Simulation summary

Ba5Rh2Au (space group Fmmm, no. 69), neutral native rhodium interstitial, 32-atom cell by r2SCAN → electronic density of states near the Fermi level (within about 0.4 eV) 0.631 states/eV per atom
Ir3Co4Ag (space group P2/m, no. 10), iron substitutional on cobalt (site 1 of 3), 1 in 16 by TM → electronic density of states near the Fermi level (within about 0.4 eV) 1.100 states/eV per atom, electron spin polarization in an energy window around E_F -35.78 %, total magnetization of the cell 34.41 μB, largest local magnetic moment (spin contribution) 2.948 μB
HgAuCu4Sb2S8 (space group Amm2, no. 38) by LDA → electronic density of states near the Fermi level (within about 0.4 eV) 0.344 states/eV per atom
ScRh3Si7 (space group R-3c), Al substituting for Si (9-fold site), 1 in 28 by r2SCAN → electronic density of states near the Fermi level (within about 0.4 eV) 0.094 states/eV per atom
CV2 (space group P-3m1), Sn substituting for V, 5.56% Sn by r2SCAN (remark: doubtful: the average over energy may be far from the value at the Fermi level itself, and can even change the other way) → electronic density of states near the Fermi level (within about 0.4 eV) 0.521 states/eV per atom
NiPt (space group C2/m) by r2SCAN+rVV10 → electronic density of states near the Fermi level (within about 0.4 eV) 1.057 states/eV per atom, electron spin polarization in an energy window around E_F -56.12 %, largest local magnetic moment (spin contribution) 0.939 μB; vs lab value: Ni0.5Pt0.5 (alloy, Fm-3m): ordered moment 0.28 μB (for Ni, magnetic diffuse neutron scattering)
Mg3AgCu2 (space group P4/mmm, no. 123), neutral copper monovacancy, 24-atom cell by LDA → electronic density of states near the Fermi level (within about 0.4 eV) 0.307 states/eV per atom
WVS3Te (space group P3m1, no. 156) by rVV10 → electronic density of states near the Fermi level (within about 0.4 eV) 0.323 states/eV per atom, electron spin polarization in an energy window around E_F -32.25 %, largest local magnetic moment (spin contribution) 0.771 μB
Fe2Si (space group P-3m1, no. 164) by SCAN+rVV10 (remark: doubtful) → electronic density of states near the Fermi level (within about 0.4 eV) 0.350 states/eV per atom, electron spin polarization in an energy window around E_F 37.80 %, largest local magnetic moment (spin contribution) 2.758 μB
L12 Pt3Sn (space group Pm-3m, no. 221) by PBEsol → electronic density of states near the Fermi level (within about 0.4 eV) 0.342 states/eV per atom
ThIrSi3 (space group I4mm, no. 107) by r2SCAN → electronic density of states near the Fermi level (within about 0.4 eV) 0.357 states/eV per atom
Si7C4Ge3 (space group P1), neutral Li interstitial, 28-atom cell by LDA → electronic density of states near the Fermi level (within about 0.4 eV) 0.136 states/eV per atom
ordered Hf0.5Ti0.5Se1.5Te0.5 (space group P2_1/m, no. 11), bismuth substitutional on titanium, 1 in 4 by PBEsol (remark: doubtful: the average over energy may be far from the value at the Fermi level itself, and can even change the other way) → electronic density of states near the Fermi level (within about 0.4 eV) 0.310 states/eV per atom
NiSnSb (space group R-3m, no. 166) by LDA → electronic density of states near the Fermi level (within about 0.4 eV) 0.508 states/eV per atom
HfOsAs (space group P31m, no. 157), neutral osmium monovacancy, 27-atom cell by HSE06 → electronic density of states near the Fermi level (within about 0.4 eV) 0.288 states/eV per atom
Ca2SnBiO6 (space group R3, no. 146), neutral calcium monovacancy (site 1 of 2), 30-atom cell by r2SCAN+SOC → electronic density of states near the Fermi level (within about 0.4 eV) 0.101 states/eV per atom